Calculations on Ni7Ag4 [C2/m] with EAM (force field) yield a volume of 14 A^3/atom.

Calculations on 2H-TaS2 with vdW-DF3-opt2 yield a volume of 19 A^3/atom. As measured, it has a volume of 19.18 Å³/atom (diffraction).

With r2SCAN+D3(BJ), we obtain for AsN2F5 [Immm, No. 71] (remark: doubtful: two programs disagree under rev-vdW-DF2) a volume of 15 A^3/atom.

Calculations on TaPd6Sb [P4/mmm] with HSE12s yield a volume of 16 A^3/atom.

With r2SCAN, we obtain for Ga2In5As2Sb5 [R3m, No. 160] a volume of 31 A^3/atom.

Calculations on HfFr2F6 [P-3m1, No. 164] with HSE06 yield a volume of 21 A^3/atom.

Calculations on rock-salt GaN [Fm-3m] (-0.75% biaxial strain in the (110) plane) with PBEsol yield a volume of 9 A^3/atom. Experimentally, unstrained GaN (P63mc) has a volume of 11.52 Å³/atom (diffraction).

Calculations on AlIrVLi [F-43m, No. 216] with SCAN+rVV10 yield a volume of 13 A^3/atom.

With PBEsol, we obtain for In2B4AsPSb4 [Cm, No. 8] a volume of 20 A^3/atom.

With PBEsol, we obtain for LuMg2SbO6 [R3, No. 146] a volume of 12 A^3/atom.

Calculations on Pb2AlLiO6 [R3, No. 146] with r2SCAN yield a volume of 11 A^3/atom.

Calculations on stannite Ag2ZnSiSe4 [I-42m] (-1% biaxial strain in the (001) plane) with r2SCAN yield a volume of 24 A^3/atom.